Computed values

At the HSE06 with spin-orbit coupling level, AsIn7P6 (Cmc21) shows a calculated band gap of 1.2 eV.

According to DFT-r2SCAN, KNa2Cu3P2 (potassium sodium copper phosphide) (R-3m) has a calculated band gap of 0.7 eV.

At the DFT-HSE06 level, zinc blende ZnS shows a calculated band gap of 3.4 eV. In the lab, it shows a band gap of 3.8 eV (cubic, single crystal).

According to DFT-r2SCAN, Mn3AlC (manganese aluminum carbide) (Pnma) has a calculated band gap of 0.0 eV.

According to DFT-HSE06, MnZrN2 (manganese zirconium nitride) (Pnma) has a calculated band gap of 1.9 eV.

At the DD-r2SCANH with spin-orbit coupling level, Bi3Na3S2Se4 (P-3m1) shows a calculated band gap of 1.1 eV.

At the r2SCAN+rVV10 level, CsYO2 (cesium yttrium oxide) (P63/mmc) shows a calculated band gap of 3.3 eV.

At the DFT-HSE06 level, tungsten trioxide (P6cc) shows a calculated band gap of 3.0 eV. Measurements on WO3 (phase not stated) find a band gap of 2.7 eV (indirect, approximate).

According to DFT-PBEsol, RbSr2I5 (rubidium strontium iodide) (I4/mcm) has a calculated band gap of 3.4 eV.

According to DFT-HSE06, SnTe (Pm-3m) has a calculated band gap of 0.0 eV. When SnTe (NaCl type, Fm-3m) is measured, the band gap is 0.18 eV (300 K).

At the DD-RSH-CAM with spin-orbit coupling level, Ca6Li2Mg3S12Zr (C2/m) shows a calculated band gap of 3.4 eV.

According to DFT-HSE06, zircon-type ScVO4 (I41/amd) has a calculated band gap of 4.2 eV. Experiment gives it an optical gap of 3.49 eV (77 K, lowest band of the luminescence excitation spectrum).

According to DFT-r2SCAN, TmTi30C31 (thulium titanium carbide) (R-3) (remark: 4f levels left out) has a calculated band gap of 0.0 eV.

At the DFT-HSE06 level, tin(II) tetrafluoroborate (C2/m) shows a calculated band gap of 6.3 eV.

At the DFT-r2SCAN level, the Re-Pt compound RePt (P63/mmc) shows a calculated band gap of 0.0 eV.

According to TASK, ordered Sn0.5Si0.5F3 (C2/c) has a calculated band gap of 7.0 eV.

According to DFT-HSE06, ClNSi (Pca21) has a calculated band gap of 7.0 eV.

According to DFT-r2SCAN, V5O9 (vanadium oxide) (P-1) has a calculated band gap of 0.3 eV. When it is measured, the band gap is 0.2 eV.

According to r2SCAN+rVV10, brannerite-type magnesium metavanadate (C2/m) has a calculated band gap of 2.9 eV.

At the DD-r2SCANH with spin-orbit coupling level, Al2SbAs (I-42d) shows a calculated band gap of 1.9 eV.

According to DFT-r2SCAN, Ba2PbO3 (barium lead oxide) (P213) has a calculated band gap of 3.1 eV.

According to DFT-HSE06, SnH6C2P2O6 (P63) has a calculated band gap of 6.5 eV.

According to DFT-r2SCAN, B8HfIn5O24PbSc (R3) has a calculated band gap of 3.1 eV.

At the DFT-HSE06 level, sodium nitrate (R-3) shows a calculated band gap of 4.5 eV.